First-principles data

crystal & symmetry & case & method & remark & result & experiment \\
\hline
Lu2SbBi & R-3m & - & rSCAN & doubtful: it includes the strain energy of another functional's geometry & E$_f$ -1.05 eV per atom & - \\
ZnCdMg$_2$O$_4$ & P3m1, No. 156 & - & r2SCAN+D4 & - & orientationally averaged effective hole mass (harmonic average) 1.132 m0 & - \\
FePSe$_4$ & C2/m, No. 12 & - & PBEsol+DMFT & - & largest lasting magnetic moment of any d shell in the paramagnetic regime 1.030 Bohr magnetons; largest instantaneous d-electron local moment 1.802 Bohr magnetons; m*/m$_{band}$ 2.911 & - \\
Fe$_2$NbSr$_3$Se$_9$ & P-3m1, No. 164 & - & hybrid DFT (HSE06) & - & N(E) within ~0.4 eV of E$_F$ 0.323 states/eV per atom; electron spin polarization in an energy window around E$_F$ -8.35 %; maximum local spin moment 3.729 Bohr magnetons & - \\
Cs2Sn2STe2 & C2/m & - & WC & - & calculated band gap 0.44 eV & - \\
Sn$_4$CdPbS$_6$ & P2/m, No. 10 & at 6 GPa & DFT (r2SCAN) & - & cell length a 6.957 Å; cell parameter along the b axis 3.989 Å; c lattice constant 9.642 Å; mass per unit volume 6.123 g cm⁻³; average nearest-neighbor distance 2.771 Å & - \\
silver sesquioxide & Fdd2, No. 43 & - & PET-OMat-S+D3(BJ) (machine-learned potential) & - & volume 12.5 Å^3/atom & volume = 12.36 Å³/atom (diffraction) \\
PtCo$_2$Fe$_5$ & I-4m2, No. 119 & - & PBEsol+DMFT & doubtful: the cells may differ in a second way, such as a distortion that only some of them made, so their differences needn't come from the stated change & largest lasting magnetic moment of any d shell in the paramagnetic regime 2.274 Bohr magnetons; largest instantaneous d-electron local moment 2.614 Bohr magnetons & - \\
A15 AlV$_3$ & - & +1.5% biaxial strain in the (001) plane, other dimensions held & DFT (r2SCAN) & - & average nearest-neighbor distance 2.455 Å; minimum first-shell distance around V 2.364 Å; longest V bond length in the first coordination shell 2.981 Å & - \\
Hf$_7$TaN$_4$ & P3m1, No. 156 & +1.6% biaxial strain in the (0001) plane, other dimensions held & DFT (PBEsol) & - & calculated band gap 0.00 eV & - \\
Zr3MoC4 & I4/mmm & - & PET-OMAD-S (machine-learned potential) & without LO-TO splitting & highest Γ-point phonon frequency 645 cm^-1 & - \\
Pd$_3$Se$_4$ & Fd-3m, No. 227 & - & DFT (PBEsol) & - & volume 20.4 Å^3/atom & - \\